{"formula": "vanadium trialuminide (VAl3)", "sg": "I4/mmm", "case": "with the lattice vectors of NbAl3", "xc": "PW91", "N(E) within ~0.2 eV of EF [states/eV per atom]": 0.233, "avg. Fermi velocity vF [10⁵ m/s]": 2.030}
{"formula": "CoHfNi2Si4", "sg": "Pm", "case": "[100] axis strained uniaxially by -1%", "xc": "DFT-PBEsol", "N(E) within ~0.2 eV of EF [states/eV per atom]": 0.479, "strain energy per atom [meV per atom]": 0.451, "uniaxial stress σ (positive in tension) [GPa]": -0.976}
{"formula": "BiBrSn", "sg": "P3m1", "case": "P = 1 GPa", "xc": "r2SCAN+D3(BJ)", "N(E) within ~0.2 eV of EF [states/eV per atom]": 0.408, "avg. Fermi velocity vF [10⁵ m/s]": 8.434}
{"formula": "Fe3Ni2Pt", "sg": "P4/mmm", "xc": "LAK", "N(E) within ~0.2 eV of EF [states/eV per atom]": 0.726, "spin polarisation near the Fermi level [%]": -63.76, "largest local magnetic moment (spin contribution) [μ_B]": 3.225}
{"formula": "CRuZr", "sg": "P-62m", "case": "biaxially strained by +2.4% in the (11-20) plane, cell otherwise fixed", "xc": "DFT-PBEsol", "N(E) within ~0.2 eV of EF [states/eV per atom]": 0.502}
{"formula": "Hf2SSe2Te", "case": "sheet, +1.6% biaxial strain in its plane", "xc": "DFT-PBEsol", "remark": "doubtful", "N(E) within ~0.2 eV of EF [states/eV per atom]": 0.073}
{"formula": "Al3Au2Co2In3", "sg": "Pm", "case": "(001)-plane biaxial strain: -1.2%", "xc": "DFT (LDA)", "remark": "doubtful", "N(E) within ~0.2 eV of EF [states/eV per atom]": 0.352}
{"formula": "TiTaVSi6", "sg": "P2", "case": "-2% biaxial strain in the (001) plane", "xc": "AM05", "N(E) within ~0.2 eV of EF [states/eV per atom]": 0.273, "strain energy per atom [meV per atom]": 16.84, "mean in-plane stress σ∥ (positive = tensile) [GPa]": -10.28}
{"formula": "C15 CaPt2", "sg": "Fd-3m", "xc": "DFT-PBE", "N(E) within ~0.2 eV of EF [states/eV per atom]": 0.708}
{"formula": "CHf2N2Nb", "sg": "Imm2", "xc": "DFT-PBEsol", "N(E) within ~0.2 eV of EF [states/eV per atom]": 0.302}
{"formula": "hcp La", "sg": "P63/mmc", "case": "+1.6% biaxial strain in the (0001) plane", "xc": "revPBE+D3(BJ)", "N(E) within ~0.2 eV of EF [states/eV per atom]": 1.802, "avg. Fermi velocity vF [10⁵ m/s]": 3.754, "mean in-plane stress σ∥ (positive = tensile) [GPa]": 0.760}
{"formula": "ScP2S4I", "sg": "P4/mmm", "xc": "DFT-PBEsol", "N(E) within ~0.2 eV of EF [states/eV per atom]": 0.282}
{"formula": "Ag3In3SbSn", "sg": "Pmm2", "case": "[010] axis strained uniaxially by -1.2%", "xc": "DFT-r2SCAN", "N(E) within ~0.2 eV of EF [states/eV per atom]": 0.352}
{"formula": "Hf2Zr2C3N", "sg": "R-3m", "case": "-2.4% biaxial strain in the (0001) plane", "xc": "DFT-PBE", "N(E) within ~0.2 eV of EF [states/eV per atom]": 0.159, "strain energy per atom [meV per atom]": 25.32, "mean in-plane stress σ∥ (positive = tensile) [GPa]": -13.73}
{"formula": "Sn2PbSi", "sg": "R3m", "xc": "rSCAN", "N(E) within ~0.2 eV of EF [states/eV per atom]": 0.092}
{"formula": "Fe2Ni3Pt3", "sg": "P-4m2", "xc": "AM05", "N(E) within ~0.2 eV of EF [states/eV per atom]": 0.828, "spin polarisation near the Fermi level [%]": -56.29, "largest local magnetic moment (spin contribution) [μ_B]": 3.078}
{"formula": "ordered W0.5Mo0.5", "sg": "Cmmm", "case": "(001)-plane biaxial strain: -1.5%", "xc": "DFT (LDA)", "N(E) within ~0.2 eV of EF [states/eV per atom]": 0.545, "avg. Fermi velocity vF [10⁵ m/s]": 7.952}
{"formula": "α-elemental iron", "xc": "LAK", "N(E) within ~0.2 eV of EF [states/eV per atom]": 0.644, "avg. Fermi velocity vF [10⁵ m/s]": 5.114, "spin polarisation near the Fermi level [%]": -67.09, "largest local magnetic moment (spin contribution) [μ_B]": 2.777, "intraband plasma frequency ωp (isotropic average) [eV]": 7.465, "direction-averaged resistivity scaling figure of merit (ρ0λ) [10⁻¹⁶ Ω m²]": 6.481, "expt.": "ordered moment = 2.2 μB (bcc, for Fe, 0 K, neutron diffraction), plasma energy = 4.09 eV (by Drude fit to optical constants)"}
{"formula": "BaO6Ru2Sr", "sg": "Fm-3m", "xc": "DFT-PBE", "N(E) within ~0.2 eV of EF [states/eV per atom]": 0.493, "spin polarisation near the Fermi level [%]": 1.69, "largest local magnetic moment (spin contribution) [μ_B]": 0.963}
{"formula": "MgCu2-type Fe2Zr", "case": "[110] axis strained uniaxially by -2.25%", "xc": "DFT-PBEsol", "N(E) within ~0.2 eV of EF [states/eV per atom]": 0.895, "spin polarisation near the Fermi level [%]": -14.09, "largest local magnetic moment (spin contribution) [μ_B]": 1.725, "strain energy per atom [meV per atom]": 4.938, "uniaxial stress σ (positive in tension) [GPa]": -4.785, "expt.": "unstrained Fe2Zr (MgCu2 type, Fd-3m): ordered moment = 1.56 μB (for Fe)"}
{"formula": "Be5Sc", "sg": "P6/mmm", "xc": "DFT-r2SCAN", "N(E) within ~0.2 eV of EF [states/eV per atom]": 0.230}
{"formula": "SnSi3", "sg": "Pmma", "case": "+3% uniaxial strain along [010]", "xc": "WC", "remark": "doubtful: the k-mesh, or the interpolation on it, may be too coarse", "N(E) within ~0.2 eV of EF [states/eV per atom]": 0.171}
{"formula": "CNa6Te", "sg": "Pmmm", "xc": "PBE+D3", "N(E) within ~0.2 eV of EF [states/eV per atom]": 0.260}
{"formula": "Mg5LaY4", "sg": "P4/mmm", "case": "-1.5% uniaxial strain along [100]", "xc": "optB88-vdW", "N(E) within ~0.2 eV of EF [states/eV per atom]": 1.213, "strain energy per atom [meV per atom]": 0.343, "uniaxial stress σ (positive in tension) [GPa]": -0.309}